Simulation summary

Q: What does DFT-PBE give for WC-type niobium mononitride (#187) (uniaxial strain ε = -1% along [0001]) (remark: without LO-TO splitting)?
A: The highest Γ-point phonon frequency is 539 1/cm.

Q: What does DFT (r2SCAN) give for zirconium mononitride (#194) (remark: without LO-TO splitting)?
A: The highest Γ-point phonon frequency is 626 1/cm.

Task: estimate the DFT-PBE result for InBP2 (P-4m2) (remark: without LO-TO splitting).
Answer: highest Γ-point phonon frequency 630 1/cm

Q: What does DFT (r2SCAN) give for ordered ZnS₀.₇₅Se₀.₂₅ (#6) (remark: without LO-TO splitting)?
A: The highest Γ-point phonon frequency is 334 1/cm.

Q: What does DFT-PBEsol give for ordered In₀.₅Al₀.₅Sb (#156) (-0.5% isotropic strain within the (0001) plane) (remark: without LO-TO splitting)?
A: The highest Γ-point phonon frequency is 306 1/cm.

As measured, unstrained GaN (P63mc) has a highest zone-centre phonon of 692 cm⁻¹ (300 K, inelastic x-ray scattering).
Task: estimate the GFN1-xTB (tight binding) result for wurtzite gallium(III) nitride (uniaxial strain ε = +1.5% along [112̄0]) (remark: without LO-TO splitting).
Answer: highest Γ-point phonon frequency 459 1/cm

Q: What does PBE+D3(BJ) give for Cd2PbSe3 (I-4m2) (remark: without LO-TO splitting)?
A: The highest Γ-point phonon frequency is 178 1/cm.

As measured, NaBr (Fm-3m) has a highest zone-centre phonon of 135 cm⁻¹ (film, far-infrared transmission).
Task: estimate the DFT-PBE result for B1 sodium bromide (at 4 GPa) (remark: without LO-TO splitting).
Answer: highest Γ-point phonon frequency 174 1/cm

Task: estimate the DFT-PBEsol result for ordered GaP₀.₅As₀.₅ (#31) (remark: without LO-TO splitting).
Answer: highest Γ-point phonon frequency 362 1/cm

As measured, unstrained NbC (Fm-3m) has a zone-centre TO phonon of 17 THz, or 567 cm⁻¹ (zone-centre optical mode, TO and LO not distinguished).
Task: estimate the DFT (LDA) result for cubic niobium monocarbide (-1.6% isotropic strain within the (001) plane) (remark: without LO-TO splitting).
Answer: highest Γ-point phonon frequency 605 1/cm

Q: What does DFT (LDA) give for a sheet of ordered InSe₀.₅S₀.₅ (remark: without LO-TO splitting)?
A: The highest Γ-point phonon frequency is 283 1/cm.

Q: What does PET-OMat-S (machine-learned potential) give for Fe₃Ni₂Pt (#123) (remark: without LO-TO splitting)?
A: The highest Γ-point phonon frequency is 266 1/cm.

Task: estimate the PET-OMAD-S (machine-learned potential) result for AgNaO (#123) (at 2.5 GPa) (remark: without LO-TO splitting).
Answer: highest Γ-point phonon frequency 630 1/cm

Q: What does PET-MAD-S 1.6 (machine-learned potential) give for CGe₉ (#160) (remark: without LO-TO splitting)?
A: The highest Γ-point phonon frequency is 634 1/cm.

Q: What does r2SCAN+rVV10 give for AsO₄P (#62) (-1.6% isotropic strain within the (001) plane) (remark: without LO-TO splitting)?
A: The highest Γ-point phonon frequency is 1256 1/cm.

Measurements on AlN (F-43m) find a highest zone-centre phonon of 646 cm⁻¹ (film, infrared spectroscopic ellipsometry).
Q: What does PET-MAD-S 1.6 (machine-learned potential) give for 2H-aluminum nitride (uniaxial strain ε = -1% along [112̄0]) (remark: without LO-TO splitting)?
A: The highest Γ-point phonon frequency is 737 1/cm.